DFT results

ordered WSe1.75Te0.25 (P3m1); LDA; calculated VBM–CBM gap: 0.7 eV
Bi1 Cu1 Li2 (Fm-3m); PBEsol; average volume per atom: 16 A^3/atom
ordered Sn0.125Si0.375Ge0.5 (Cm), +1.6% biaxial strain in the (001) plane; PET-MAD-S 1.6 (machine-learned potential); energy difference ΔE with respect to the unstrained lattice: 5.655 meV atom⁻¹; average in-plane stress (tensile positive): 2.361 GPa
stishovite (SiO2) (P4_2/mnm); PET-OMat-S (machine-learned potential); average volume per atom: 8 A^3/atom [experiment: volume 7.75 Å³/atom (diffraction)]
InGaPSb (Pmm2), -1% biaxial strain in the (001) plane; CHGNet 0.3.0 (machine-learned potential) (remark: doubtful: it relaxed to a cell whose proportions differ from the given one's by over 8%); energy difference ΔE with respect to the unstrained lattice: 0.583 meV atom⁻¹; average in-plane stress (tensile positive): -0.311 GPa
cubic PbZrO3 (Pm-3m); LAK; calculated VBM–CBM gap: 2.9 eV
Cl1 Cs1 O3 (Pnma); HSE06@PBE; calculated VBM–CBM gap: 7.3 eV
Ni3 O6 Se1 (R3), +0.5% biaxial strain in the (10-10) plane; PBEsol (remark: not the ground state); magnetization M: 0.6 Bohr magnetons per atom
wurtzite AlN (P63mc), -1% uniaxial strain along [11-20]; PBE; unit-cell parameter a: 3.128 Å; c-axis lattice parameter: 5.026 Å; crystallographic density Dx: 3.218 g/cm3; ⟨dNN⟩: 1.896 Å; shortest center-to-vertex distance in the Al coordination polyhedron: 1.896 Å; maximum first-shell bond length around aluminum: 1.913 Å [experiment: unstrained AlN (hP4, P63mc): a = 3.11 Å; unstrained AlN (point group 6mm, P63mc): density 3.26 g/cm³]
Cu1 Li2 N1 (P3m1), +3% uniaxial strain along [11-20]; PBEsol; average volume per atom: 11 A^3/atom
Ba1 F4 Ni1 (Cmc2_1); PBE; highest spin moment of any atom: 1.702 μ_B [experiment: ordered moment 1.96 μB (orthorhombic, for Ni, 4.2 K)]
ordered PtGe0.25Si0.75 (P2_1); PET-OMat-S (machine-learned potential); average volume per atom: 16 A^3/atom
sinoite (Si2N2O), +3% uniaxial strain along [010], other dimensions held; HSE06@PBE; calculated VBM–CBM gap: 6.2 eV
mitrofanovite Pt3Te4 (R-3m), +2% biaxial strain in the (0001) plane; PBE+D3(BJ); average volume per atom: 23 A^3/atom [experiment: unstrained Pt3Te4 (R-3m): volume 23.21 Å³/atom (diffraction)]
zinc-blende ZnS (F-43m), -1.6% uniaxial strain along [001]; Stillinger-Weber (force field); average volume per atom: 20 A^3/atom [experiment: unstrained ZnS (F-43m): volume 20.51 Å³/atom (diffraction)]
Lu (P6_3/mmc); r2SCAN; density of states within about 0.2 eV of the Fermi energy: 1.665 states/eV per atom; mean Fermi velocity ⟨vF⟩: 3.035 10⁵ m/s